C14H14N4O6 (space group P-1)
functional: GW (G₀W₀@PBE)
theoretical smallest direct gap: 4.480 eV

AgBiSiSe4 (space group I-4)
functional: hybrid DFT (HSE06)
volume: 28 Å³/atom

CaVAsO6 (space group P312)
functional: r2SCAN+rVV10
remark: doubtful: it includes the strain energy of another functional's geometry
formation energy: -2.4 eV/atom

Nb6NiPt (space group Pm-3)
functional: DFT (LDA)
density of states within about 0.2 eV of the Fermi level: 1.178 states/eV per atom

Ag7Au (space group C2/m)
functional: DFT-PBEsol
density of states within about 0.2 eV of the Fermi level: 0.244 states/eV per atom
shear modulus (Hill average): 36.24 GPa
Young's modulus (Hill average): 99.20 GPa
Poisson's ratio (Hill average): 0.369
longitudinal speed of sound in a polycrystal: 3.837 km/s
transverse speed of sound in a polycrystal: 1.749 km/s

Cr2N (space group Pbcn)
functional: DFT (r2SCAN)
formation energy: -0.2 eV/atom
measured: Cr2N (P-31m): formation enthalpy -105.34 kJ/mol, or -0.36391 eV/atom (298 K)

Re3Co (space group P63/mmc)
functional: DFT (r2SCAN)
density of states within about 0.2 eV of the Fermi level: 0.893 states/eV per atom

HfGeO4 (space group I41/amd)
functional: MACE-MPA-0 (machine-learned potential)
shear modulus (Hill average): 76.84 GPa
Young's modulus (Hill average): 204.2 GPa
elastic constant C11: 337.7 GPa
elastic constant C12: 81.29 GPa
elastic constant C13: 137.8 GPa
elastic constant C33: 429.8 GPa

H8TiN2F6 (space group P-3m1), at 2 GPa
functional: HSE06+D3
volume: 8 Å³/atom
measured: H8TiN2F6 (P-3m1) at ambient pressure: volume 8.39 Å³/atom (diffraction)

ordered Cd0.75Mg0.25S0.75Se0.25 (space group Amm2)
functional: DFT-PBEsol
density: 4.439 g/cm³
mean distance to the nearest neighbour: 2.514 Å
lattice constant a: 4.145 Å
lattice constant b: 8.285 Å
lattice constant c: 11.69 Å
mean distance from the Mg site to its 4 nearest neighbours: 2.484 Å

alpha-Bi2SeO5
functional: rVV10
theoretical band gap: 2.7 eV

C2N4O4S3 (space group C2/c)
functional: HSE06+D3(BJ)
theoretical band gap: 2.6 eV

Zr3RuZn2 (space group P4/mmm)
functional: DFT (r2SCAN)
remark: doubtful: the average over energy may be far from the value at the Fermi level itself, and can even change the other way
density of states within about 0.4 eV of the Fermi level: 0.477 states/eV per atom

Ag3In4 (space group C2/m)
functional: DFT-PBEsol
remark: doubtful
lattice constant c: 9.764 Å

Na3ReO4 (space group Imm2)
functional: HSEsol
theoretical band gap: 3.1 eV

CoNi5Si6 (space group Pmm2)
functional: GFN1-xTB (tight binding)
remark: doubtful: it relaxed to a cell whose proportions differ from the given one's by over 8%
volume: 13 Å³/atom

Fe7Ni (space group P2/m)
functional: BEEF-vdW
net magnetic moment: 2.2 μB/atom

FeF4 (space group I-42m)
functional: HSE06+D3(BJ)
theoretical band gap: 3.9 eV

ordered AlP0.25As0.25Sb0.5 (space group I-42m)
functional: r2SCANh
theoretical band gap: 1.7 eV

Ag2TlNbO4 (space group I-42m)
functional: DFT (LDA)
mean electron effective mass: 0.60 m_e

Gd2CrO6 (space group I-42m)
functional: DFT-PBEsol
remark: doubtful
hole mass (harmonic mean over directions): 2.410 m_e

MgHF (space group Pmn21)
functional: hybrid DFT (HSE06)
theoretical band gap: 6.0 eV

ZnHfO3 (space group R-3c)
functional: DFT-PBEsol
volume: 12 Å³/atom

Sc3Zn4Si4 (space group Immm), -1.2% uniaxial strain along [010]
functional: DFT (r2SCAN)
longest distance from Zn to its first shell of neighbours: 2.871 Å
mean transverse strain: 0.342 %